formula & symmetry & system & experiment & method & remark & result \\
\hline
alpha-quartz SiO2 & P3221 & - & formation enthalpy -217 kcal/mol (α-quartz) & LDA & doubtful: it includes the strain energy of another functional's geometry & formation energy -3.0 eV per atom \\
SbGaPAs & P3m1 & - & - & PBEsol & - & density 4.627 g/cm³; mean distance to the nearest neighbour 2.487 Å; lattice constant a 3.852 Å; lattice constant c 8.306 Å; mean distance from the Sb site to its 4 nearest neighbours 2.897 Å \\
ScPb2NbO6 & Pmm2 & - & - & AM05 & doubtful: it includes the strain energy of another functional's geometry & formation energy -2.3 eV per atom \\
Na3Ag2 & P4/mmm & - & - & PBE & - & density of states within about 0.2 eV of the Fermi level 0.287 states/eV per atom \\
β-tin Si & I41/amd & [110] axis strained uniaxially by +2.4% & unstrained Si (Fd-3m): volume 20.02 Å³/atom (298 K, diffraction) & GFN1-xTB (tight binding) & - & volume 17 Å³ per atom \\
Sn2GeSi5 & Cm & - & - & HSE06 & doubtful: the step to a band edge, which was taken from another method's bands, may not hold here & calculated band gap 0.2 eV \\
GaFeO3 & R32 & biaxial ε∥ = -2.4%, (11-20) plane & unstrained GaFeO3 (orthorhombic, Pna21): density 5.53 g/cm³ (single crystal, X-ray density, Ga(2-x)Fe(x)O3 with x near 1, X-ray diffraction) & PBE & not the ground state & lattice constant a 5.046 Å; lattice constant c 13.42 Å; density 5.718 g/cm³; mean distance to the nearest neighbour 1.941 Å; shortest distance from Ga to its first shell of neighbours 1.927 Å; longest distance from Ga to its first shell of neighbours 2.125 Å \\
Sb4Se3Te3 & P-1 & -1% biaxial strain in the (001) plane & - & r2SCAN+D3(BJ) & - & lattice constant a 4.114 Å; lattice constant b 7.053 Å; lattice constant c 10.40 Å; density 6.206 g/cm³; mean distance to the nearest neighbour 2.856 Å; shortest distance from Se to its first shell of neighbours 2.742 Å \\
WMoO6 & - & free-standing 2D crystal, +0.75% equibiaxial in-plane strain & - & PBEsol & doubtful & ionization energy 8.2 eV \\
CoBi2Te4 & R-3m & - & - & LDA & doubtful & volume 28 Å³ per atom \\
BaSrZr2O6 & Fm-3m & at 7.5 GPa & - & rigid-ion Morse (force field) & - & volume 14 Å³ per atom \\
14H-SiC & - & -3.6% biaxial (0001) strain at constant perpendicular cell length & - & MEAM (force field) & - & energy relative to the unstrained cell 52.58 meV/atom; mean in-plane stress, positive in tension -24.00 GPa \\
InGa3As2Sb2 & Amm2 & biaxial ε∥ = +1.5%, (010) plane & - & r2SCAN & - & volume 28 Å³ per atom \\
Mn6GaAl & Cmmm & biaxial ε∥ = +2.4%, (001) plane & - & PBEsol & - & magnetic moment 0.4 μB per atom \\
CaTiO3 & Pm-3m & in the PbTiO3 lattice & - & revPBE & - & hole mass (harmonic mean over directions) 1.272 m_e \\
Sb2S3 & Pnma & [010] axis strained uniaxially by +0.75% & - & PBE+D3(BJ) & without LO-TO splitting & highest zone-center phonon 324 cm⁻¹ \\